First-principles data

HfGaAl₂ in #69 by DFT-HSE06 → computed band gap Eg 0.00 eV
MgRh₂BiO₆ in #146, F at the O position (F_O) (3-fold site), 1 out of 24 by optB86b-vdW → near-Fermi-level density of states (DOS, window half-width ≈ 0.4 eV) 0.304 states/eV per atom
SrMg₅Bi₄ in #164 by DFT-r2SCAN → a-axis lattice constant 4.740 Å, unit-cell parameter c 15.41 Å
Pb2SeTe in Pmn21 by DFT-HSE06 → computed largest gap near EF 0.982 eV, computed energy separation between the highest filled and lowest empty states 0.982 eV; vs expt.: PbSe0.5Te0.5 (alloy, Fm-3m): band gap 0.3 eV (300 K, optical gap)
WTiMo₂Se₈ in #25, neutral Mo self-interstitial (Moᵢ), 24-site supercell by DFT-r2SCAN (remark: doubtful: the average over energy may be far from the value at the Fermi level itself, and can even change the other way) → near-Fermi-level density of states (DOS, window half-width ≈ 0.4 eV) 0.099 states/eV per atom
SnO (010) surface in #19, 10.9-Å-thick slab by EV93 → ionisation energy 4.44 eV; vs expt.: SnO (P4/nmm): ionisation energy 4.65 eV (film, p-type, measured in air, photoelectron spectroscopy in air)
CaZn3Al in I4mm by SOGGA → near-Fermi-level density of states (DOS, window half-width ≈ 0.2 eV) 0.414 states/eV per atom
CuInHfSe₄ in #74, Mn at the Cu position (Mn_Cu), 1 out of 4 by PBEsol+SOC (remark: doubtful: the moment doesn't fit the electron count, so bands are partly filled on this k-mesh) → net spin magnetic moment per cell 5.179 Bohr magnetons, maximum atom-resolved spin moment 4.154 Bohr magnetons, maximum absolute local orbital moment 0.016 Bohr magnetons